First-principles data

Cs3KTe2 (P-4m2) | PET-OMAD-S (machine-learned potential) | mean atomic volume: 53.7 Å3/atom
orthorhombic ordered Sn0.5Si0.5O2 (#17) | rigid-ion Morse (force field) | wavenumber of the lowest-lying optical phonon at the Brillouin zone centre (negative if imaginary): -77.11 cm⁻¹
tetragonal Ir2CuZn (#99) | r²SCAN+rVV10+SOC | average DOS within approximately ±0.4 eV of the Fermi level: 0.666 states/eV per atom
cubic silicon hexaboride | PET-OMat-S (machine-learned potential) | mean atomic volume: 10.2 Å3/atom [experiment: volume 10.06 Å³/atom (diffraction)]
Cs4SnPb3Sb4 (P3m1) | GGA-PBEsol | single-crystal elastic constant C33: 25.92 GPa | single-crystal elastic constant C44: 14.43 GPa | maximum zone-centre phonon frequency ω_max of the modelled cell: 148.9 cm⁻¹ | enthalpy of mixing ΔH_mix from the P3m1 end members CsSnSb and CsPbSb: 0.489 meV atom⁻¹ | ν (Hill average): 0.280 | polycrystalline P-wave velocity: 2.436 km s⁻¹
rhombohedral Sn3C (#166) | BEEF-vdW | formation energy per atom: 0.64 eV/atom
tetragonal Ra2AuInO4 (#123), +0.75% (110) biaxial strain | PET-MAD-S 1.6 (machine-learned potential) | strain energy: 1.005 meV atom⁻¹ | average in-plane normal stress (+ tensile, − compressive): 1.116 GPa
tetragonal Sc2RuIn (#123), under 6 GPa | GGA-PBEsol | average DOS within approximately ±0.2 eV of the Fermi level: 0.361 states/eV per atom | mean magnitude of the group velocity on the Fermi surface: 5.433 10⁵ m/s
monoclinic ordered Ga0.5Al0.5P (#8) | r²SCAN | mean distance between the phosphorus site and the 4 closest atoms: 2.367 Å
HgZnSSe (R3m) | GW (G0W0@r²SCAN) | theoretical minimum direct band gap: 0.519 eV
TaBS (R-3m) | rVV10 | single-crystal elastic constant C33: 85.97 GPa | single-crystal elastic constant C44: 17.93 GPa | ν (Hill average): 0.251
tetragonal CdZnGe2Bi4 (#82), -3% (001) biaxial strain | r²SCAN | average DOS within approximately ±0.2 eV of the Fermi level: 0.087 states/eV per atom | strain energy: 10.03 meV atom⁻¹ | average in-plane normal stress (+ tensile, − compressive): -1.669 GPa
rhombohedral YAlO3 (yttrium orthoaluminate) (#167), +1.2% (0001) biaxial strain | r²SCAN | strain energy: 4.378 meV atom⁻¹ | average in-plane normal stress (+ tensile, − compressive): 6.039 GPa
orthorhombic Nb3Cr (#71) | GGA-PBEsol | mean atomic volume: 16.0 Å3/atom
rhombohedral LuInSe2 (#160), +1% (0001) biaxial strain | WC | theoretical minimum direct band gap: 1.263 eV
WMo2STe3Se2 (Cm), +3% biaxial strain in the (001) plane, other dimensions held | r²SCAN+rVV10 | strain energy: 24.02 meV atom⁻¹ | average in-plane normal stress (+ tensile, − compressive): 5.206 GPa